Simulation summary

r2SCAN+rVV10 run on Bi3PTe2Br2 (space group R3m), (0001) surface finished: specific surface energy = 0.17 J/m2
hybrid DFT (HSE06) run on CaSiN2 (space group Pbca) finished: theoretical energy band gap = 4.83 eV [observed: optical gap 4.16 eV (orthorhombic, approximate value, diffuse reflection spectrum)]
DFT (r2SCAN) run on Ag6Ge6Sb5AsSe18 (space group P1), (-332)-oriented surface finished: specific surface energy = 0.28 J/m2
DFT (PBEsol) run on Y4CON2 (space group R-3m) finished: bulk modulus = 142 GPa
G0W0 from r2SCAN run on BaSrSi (space group Pnma), start: r²SCAN finished: smallest direct energy gap from single-shot GW with r²SCAN orbitals and eigenvalues = 0.37 eV, ΔEg (direct minus fundamental, G0W0 from r²SCAN) = 0.00 eV
hybrid DFT (HSE06) run on CaTiSiF2 (space group P3m1) finished: theoretical energy band gap = 1.18 eV
DFT (r2SCAN) run on MgGaTiN3 (space group Cc) finished: enthalpy of formation = -1.17 eV/atom
r2SCAN+U run on AgNiVO4 (space group Pnma) finished: crystallographic density Dx = 5.71 g/cc, E_hull (compound itself excluded from the hull) = 29 meV per atom
r2SCAN+rVV10 run on indium monotelluride (space group Fm-3m) finished: minimum plasma frequency over polarization directions = 6.73 eV, second-largest principal plasma energy ħω_p as a fraction of the largest = 1, solar absorptance αs (flat surface) = 38 %, plasmonic quality factor −ε1/ε2 at 350 nm = 0.09, spectral reflectance at 350 nm = 47 %, 350 nm reflectivity contrast between light polarizations = 0 points
DFT (r2SCAN) run on full-Heusler Fe2VSi finished: V/N = 11.2 Å^3/atom [observed: volume 11.15 Å³/atom (diffraction)]
DFT (r2SCAN) run on zinc diarsenide (space group C2/c) finished: modulus of elasticity in shear = 39 GPa, E = 98 GPa
Boltzmann transport at a constant relaxation time (r2SCAN's bands fitted to HSE06's, with spin-orbit coupling) run on Cs2VSbO6 (space group Pnma), temperature: 900, bands: hse06, doping: 19 finished: p-type Seebeck coefficient S (10¹⁹ cm⁻³, 900 K, CRTA) = 628 μV/K, conductivity effective mass m*c for 10¹⁹ cm⁻³ p-type doping at 900 K = 30.68 m₀, p-type complexity factor Nv*K* at 900 K and p = 10¹⁹ cm⁻³ = 0.1, (S²σ)_max for hole doping (CRTA, τ = 10 fs, T = 900 K) = 4.6 μW/(cm K²), doping-optimized p-type power factor along the most favorable axis at 900 K for a 10 fs scattering time = 6.3 μW/(cm K²), p-type power factor anisotropy at 900 K (best-axis peak over worst-axis value at the same doping) = 3.6
hybrid DFT (HSE06) run on ordered Ge0.875Si0.125O2 (space group Cmmm) finished: enthalpy of formation = -1.81 eV/atom
hybrid DFT (HSE06) run on UMo6S8 (space group R-3) finished: V/N = 17.8 Å^3/atom
r2SCAN+rVV10 run on wurtzite-derived Zn2PN3 finished: enthalpy of formation = -0.60 eV/atom
r2SCAN, for the best-conducting or the mean polarisation run on La4BiTe3 (space group Pm-3m) (remark: above a zero of ε1 at 1.43 eV that is too damped to count) finished: energy of the first plasmon for the polarisation of highest conductivity or averaged over polarisations = 10.35 eV